C₃H₆N₁₀Te₃ (P1) (at 2 gigapascals) was studied in r2SCAN, where its N(E) within ~0.4 eV of EF equals 0.130 states/eV per atom.

BaGe₂Rh₃ (P6/mmm) was studied in PET-OMAD-S (machine-learned potential), where its bulk elastic modulus equals 133 GPa.

Co₃Fe₃Ni₄ (P3m1) was studied in EAM (force field) (remark: without LO-TO splitting), where its highest Γ-point phonon frequency equals 305 cm⁻¹.

In the lab, CrGa (R-3m) shows a volume of 13.78 Å³/atom (diffraction). Within r2SCAN+rVV10, CrGa (Fd-3m) is found to have a cell volume per atom of 14.2 A^3/atom.

Within PBEsol, Fe2GaSi (P4/mmm) is found to have a net magnetization of 0.04 μB per atom.

fluorite-type PtSn₂ (ε_biax = +0.75% in the (111) plane) was studied in PBEsol, where its N(E) within ~0.2 eV of EF equals 0.352 states/eV per atom, its ⟨vF⟩ equals 8.721 10⁵ m/s, its E(ε) − E(0) equals 1.059 meV per atom and its mean in-plane stress σ∥ (positive = tensile) equals 1.046 GPa.

O₄TaTl (P2/c) was studied in LDA, where its calculated band gap Eg equals 2.21 eV.

V4Cr (R-3m) (-2% uniaxial strain along [0001]) was studied in MACE-MPA-0 (machine-learned potential), where its E(ε) − E(0) equals 1.939 meV per atom and its uniaxial stress (+ tensile, − compressive) equals -2.433 GPa.

Within DD-PBE0, Br₁₀CsP₂Rb₃ (Pmm2) (in the CsRb₃P₂Cl₁₀ lattice) is found to have a calculated band gap Eg of 3.66 eV.

Within optB88-vdW, CrIrTiZn (F4̄3m) (uniaxial [001] strain of -2%) is found to have a N(E) within ~0.2 eV of EF of 0.260 states/eV per atom, a ⟨vF⟩ of 2.234 10⁵ m/s, a spin polarisation near the Fermi level of -66.02 % and a maximum site-projected spin moment of 2.769 Bohr magnetons.

Within PBEsol, Ag₃Al₂Cu (Amm2) is found to have a cell volume per atom of 15.2 A^3/atom.

Within HSE06, Al₂CuNi₅ (I4/mmm) is found to have a calculated band gap Eg of 0.00 eV.

Within PBEsol, Co₄FeMn₂Ni₅ (Pmm2) (ε_biax = +3% in the (001) plane) is found to have a N(E) within ~0.4 eV of EF of 1.258 states/eV per atom, a spin polarisation near the Fermi level of -0.64 %, a maximum site-projected spin moment of 2.850 Bohr magnetons and a mean in-plane stress σ∥ (positive = tensile) of 6.010 GPa.

MnPd9Au2 (P4/mmm) was studied in PBEsol+SOC, where its net magnetization equals 0.43 μB per atom.

Within PBEsol, LiBC4N4 (P-43m) is found to have a bulk elastic modulus of 29 GPa.

Within PBEsol, GePbSe₄Sr (Ama2) (+1.2% shear, axes [100] and [010]) is found to have a calculated Eg^dir of 1.494 eV.

Within PBEsol, bismuth nickel oxide (BiNiO₃) (R3c) (uniaxial [0001] strain of +2%) is found to have an E(ε) − E(0) of 1.521 meV per atom and a uniaxial stress (+ tensile, − compressive) of 2.470 GPa.

Within r2SCAN, MnMoRuZn (F4̄3m) is found to have a net magnetization of 0.88 μB per atom.

AsIn₃Sb₂ (Cm) (uniaxial [010] strain of +1.6%) was studied in PBEsol, where its cell volume per atom equals 25.4 A^3/atom.

Cu₂S₂SnTe (Imm2) was studied in r2SCAN, where its cell volume per atom equals 22.6 A^3/atom.

In experiments on F2La2OSe (R-3m) at ambient pressure, a = 4.181, c = 44.782 Å (single crystal, single-crystal X-ray diffraction). F₂La₂OSe (R3̄m) (at 12 gigapascals) was studied in r2SCAN, where its cell length a equals 4.030 Å, its lattice constant c equals 42.82 Å, its theoretical density equals 6.796 g cm⁻³, its average nearest-neighbor distance equals 2.460 Å, its shortest center-to-vertex distance in the F coordination polyhedron equals 2.338 Å and its first-shell F bond distance (max.) equals 2.662 Å.

When Nb (cubic, Im-3m) is measured, the density is 8.55 g/cm³. A15 niobium metal was studied in PBEsol, where its theoretical density equals 8.612 g cm⁻³, its average nearest-neighbor distance equals 2.694 Å, its cell length a equals 5.233 Å and its average Nb-site bond length (first coordination sphere) equals 3.015 Å.

Within PBEsol, CrPd₅Te (P4/mmm) (at 16 gigapascals) is found to have a net magnetization of 0.00 μB per atom.

iron(III) antimonate (FeSbO₄) (I4₁/a) (at 6 gigapascals) was studied in PBEsol, where its maximum site-projected spin moment equals 3.726 Bohr magnetons.